Simulation summary

r2SCAN run on ordered In₀.₈₇₅Ga₀.₁₂₅Sb [P4̄m2, no. 115], -1.6% strain applied along the [110] axis finished: volume = 34.3 Å³/atom
r2SCAN run on Fr3RbAu4 [Pmmm] finished: volume = 39.4 Å³/atom
rev-vdW-DF2 run on ordered In₀.₅Ga₀.₅Cl₃ [C2, no. 5] finished: volume = 24.7 Å³/atom
r2SCAN run on PbS [Amm2, no. 38] finished: volume = 30.7 Å³/atom; vs measured: PbS (Fm-3m): volume = 25.91 Å³/atom (150 K, diffraction)